Boltzmann equation in r²SCAN run on ordered Cd0.125Zn0.875O in P3m1 finished: κL,max/κL,min at room temperature (r2SCAN, BTE) = 1.12, κ_lat along the lowest-conductivity axis (T = 300 K, BTE, r²SCAN) = 14.53 W/m·K, average phonon linewidth-to-frequency ratio at room temperature from the Boltzmann transport equation with r2SCAN = 0.98 %, orientationally averaged κ_lat at room temperature from r2SCAN = 15.13 W/m·K
HSE06+D3 run on CdCrO4 in Cmcm finished: magnetization M = 0.00 Bohr magnetons per atom
r2SCAN run on SrV4O9 in P4/n finished: ΔHf = -2.78 eV/atom
Boltzmann equation in r²SCAN run on CaHfO3 in R3c finished: relative coherence contribution to the lattice thermal conductivity at 600 K (BTE, r2SCAN) = 13.19 %, κL,max/κL,min at 600 K (r2SCAN, BTE) = 1.01, κ_lat along the lowest-conductivity axis (T = 600 K, BTE, r²SCAN) = 4.11 W/m·K, average phonon linewidth-to-frequency ratio at 600 K from the Boltzmann transport equation with r2SCAN = 4.50 %, orientationally averaged κ_lat at 600 K from r2SCAN = 4.14 W/m·K
HSE06 run on CdGa4Sb4S in R3m finished: calculated minimum direct band gap = 0.70 eV
AMSET without the carriers' screening of phonons (r²SCAN's bands fitted to HSE06's, with spin-orbit coupling) run on HgCd2Te3 in Cc finished: n-type carrier mobility at 600 K computed with AMSET = 363 cm²/Vs, n-type PF_max at 600 K calculated with AMSET = 3.9 μW/(cm K²), AMSET-predicted Seebeck coefficient α at 600 K for 10¹⁹ cm⁻³ electron doping = -98 uV/K, peak n-type ZT at 600 K with an assumed lattice thermal conductivity = 0.20, AMSET electron mobility along the second-best axis at 600 K = 359 cm²/Vs, intrinsic electron–polar-phonon scattering rate at 600 K = 56.3 per ps
HSE06, of the electrons alone, at long wavelengths run on Zn2SiO4-III in Pnma finished: optical anisotropy Δn = 0.013, refractive index = 1.684; vs measured: Zn2SiO4 (willemite, R-3): size of the birefringence 0.03 (at 589 nm), refractive index 1.69 (at 589 nm, single value listed)
r2SCAN run on NaInW2O8 in P2/c finished: high-frequency dielectric constant ε∞ = 4.00, lowest zone-centre optical mode frequency = 62 cm-1, maximum zone-center phonon frequency with LO-TO splitting = 991 cm-1
r²SCANh run on CdSnP2 chalcopyrite finished: atomic volume = 25.4 Å^3/atom
r2SCAN run on Li2BaSi in Pmmn, (011) surface finished: surface energy per unit area = 0.50 J/m2
r²SCAN+rVV10 run on Bi2Ge3O9 in P63/m finished: pressure coefficient of the mean refractive index = 10.90 10⁻³ per GPa, highest photoelastic stress coefficient = 5.40 per TPa, maximum acousto-optic figure of merit M2 for longitudinal waves = 6.33 10⁻¹⁵ s³/kg, largest Brillouin scattering figure of merit n⁷p²/ρv = 234.4 10⁻⁹ m² s/kg
Boltzmann equation in the hybrid HSE06 run on Gd2HgO4 in C2/m finished: coherence fraction κC/κL at room temperature (HSE06, BTE) = 6.54 %, phonon ⟨Γ/ω⟩ at room temperature (HSE06, BTE) = 2.52 %
HSE06 run on Rh2O3 in R-3c finished: ΔHf = -0.88 eV/atom; vs measured: Rh2O3 (phase not stated): formation enthalpy -383 kJ/mol (298 K)
r²SCANh run on Nb2O3 in C2/c finished: magnetization M = 0.00 Bohr magnetons per atom
r²SCAN+rVV10 with the gap of HSE06, with independent particles run on Ba5Sb3O in I4/mcm finished: extinction coefficient κ of the film at a wavelength of 193 nm = 1.63, index of refraction of the film at 193 nm = 1.23
HSE06 run on ordered AlSb0.25P0.75 in P-43m finished: calculated minimum direct band gap = 1.22 eV, calculated Eg^SOC = 1.11 eV, crystal density = 2.97 g/cm3, E_hull (compound itself excluded from the hull) = 65 meV atom⁻¹
r2SCAN run on Ni5Pt3 in P4/mmm finished: calculated energy gap = 0.00 eV
r²SCANh run on Na3AgSn2O6 in C2/m finished: ΔHf = -1.65 eV/atom
r2SCAN run on LaCu6Si2 in P4/mmm finished: bulk modulus B0 = 124 GPa
r2SCAN run on CdGe2O5 in P-1 finished: lattice thermal conductivity along the most conductive direction at room temperature (BTE, r2SCAN) = 4.89 W/m·K
HSE06 run on Sr9Pb3O2 in P-3m1 finished: calculated minimum direct band gap = 0.33 eV
r2SCAN run on LaGeBO5 stillwellite in P31 finished: bulk modulus B0 = 143 GPa
r²SCAN+rVV10 run on HgZn2S3 in Cmc21 finished: ΔHf = -0.71 eV/atom
r2SCAN run on CaBr4 in P-1, (100) facet finished: surface energy per unit area = 0.13 J/m2
an independent-particle absorption spectrum (r²SCAN, shifted to HSE06's gap) run on CsSb2F7 in C2/c, gap: HSE06, wavelength: 589, thickness: 500 finished: calculated offset of the absorption edge above Eg = 0.44 eV, n at 589 nm = 1.64, birefringence at 589 nm = 0.072
r2SCAN run on Ca2Pt3Si5 in Ibam finished: ΔHf = -0.88 eV/atom
r²SCAN+U run on Sr2CoTeO6 in R-3 finished: max. atomic moment = 2.61 Bohr magnetons, μ0M = 0.00 T, energy of the lowest non-ferromagnetic order relative to the ferromagnetic state = -15 meV per magnetic atom; vs measured: Sr2CoTeO6 (P21/c): ordered moment 2.15 μB (for Co, 2.9 K, neutron powder diffraction)
r2SCAN run on La4GeTe3 in I4/mmm finished: atomic volume = 33.6 Å^3/atom
r²SCAN, for the best-conducting or the mean polarisation run on InZr2S4 in P2/m finished: lowest plasmon energy for the most conductive or the average polarisation = 1.14 eV
r²SCAN+rVV10 run on Tm2Si2O7 in C2/m finished: ΔHf = -3.60 eV/atom
r2SCAN run on La4GaSi3 in Pmm2, (001) facet finished: surface energy per unit area = 0.66 J/m2
r²SCAN+U run on BaLa2Cu2O6 in I4/mmm finished: max. atomic moment = 0.58 Bohr magnetons, μ0M = 0.00 T, energy of the lowest non-ferromagnetic order relative to the ferromagnetic state = -171 meV per magnetic atom